Calculated properties

r²SCAN run on AlMg₇ [Fm3̄m] finished: mean atomic volume = 22 Å^3/atom
r²SCAN run on Ga₃Ir₄MgCa₂ [P4̄m2] finished: mean atomic volume = 18 Å^3/atom
r²SCAN+rVV10 run on LaSe₂S [Cmcm] finished: mean atomic volume = 24 Å^3/atom
r²SCAN+rVV10 run on CrCs₃Se₄ [Aem2] finished: mean atomic volume = 37 Å^3/atom
r²SCAN+U run on HfMnSr₂O₆ [Fm3̄m] finished: mean atomic volume = 12 Å^3/atom
r²SCAN run on UBeCsN₃ [P2₁/m] finished: mean atomic volume = 17 Å^3/atom
r²SCAN+rVV10 run on Cs4InBr6 [P4/mnc] finished: mean atomic volume = 40 Å^3/atom
r²SCAN run on InRa₂O₃Br [P4/nmm] finished: mean atomic volume = 21 Å^3/atom
r²SCAN run on CeGdPd2P2 [P-3m1] finished: mean atomic volume = 20 Å^3/atom
r²SCAN+rVV10 run on C₆H₇ClN₂O₂ [P1̄] finished: mean atomic volume = 10 Å^3/atom [experiment: volume 10.72 Å³/atom (170 K, diffraction)]
r²SCAN run on GaHfGe [Cmcm] finished: mean atomic volume = 18 Å^3/atom
r²SCAN+U run on NiTiP₂O₈ [R3] finished: mean atomic volume = 12 Å^3/atom
r²SCAN run on Ru₄Nb₃Hf [Pmmm] finished: mean atomic volume = 16 Å^3/atom
r²SCAN+rVV10 run on LaNI [C2/m] finished: mean atomic volume = 26 Å^3/atom
r²SCAN+U run on Ra₂CuMnP₄O₁₄ [P1] finished: mean atomic volume = 14 Å^3/atom
r²SCAN+rVV10 run on K3Sc2USe6 [C2/m] finished: mean atomic volume = 27 Å^3/atom